Computed values

SnCl2 (stannous chloride) in P63mc was studied in HISS, where its calculated band gap equals 3.50 eV. Experimentally, SnCl2 (Pnma) has a band gap of 3.9 eV (300 K, diffuse reflectance). Within LAK, VCoSi in Pnma is found to have a calculated band gap of 0.00 eV. Within HSE12s, Ti2PSb in P63/mmc (+1% uniaxial strain along [11-20]) is found to have a calculated band gap of 0.00 eV. Ta8Co in I4/mmm (biaxial ε∥ = -2%, (001) plane) was studied in r²SCAN, where its calculated band gap equals 0.00 eV. Within PBEsol0+SOC, LaAsO3 in R3m is found to have a calculated band gap of 5.99 eV. Within r²SCAN, CaC4O4 (calcium squarate) in I41/amd (-0.8% [100] uniaxial strain) is found to have a calculated band gap of 4.20 eV. CdSnZn2O4 in Imm2 (on the lattice of MgSnZn2O4) was studied in DFT-LDA, where its calculated band gap equals 0.92 eV. Within MVS, GeSi6C in Amm2 is found to have a calculated band gap of 0.00 eV. Sb4GaP3As2 in Cm was studied in GGA-PBEsol, where its calculated band gap equals 0.00 eV. Within PBEsol+DMFT, Co2Pt2Ni3 in R-3m (under uniaxial strain of -3.6% in the [1-100] direction, other dimensions fixed) is found to have a calculated band gap of 0.00 eV. MoCo in R-3m was studied in HSE (remark: not the ground state), where its calculated band gap equals 0.00 eV. WCo4Ir4 in Cm was studied in PBEsol+DMFT, where its calculated band gap equals 0.00 eV.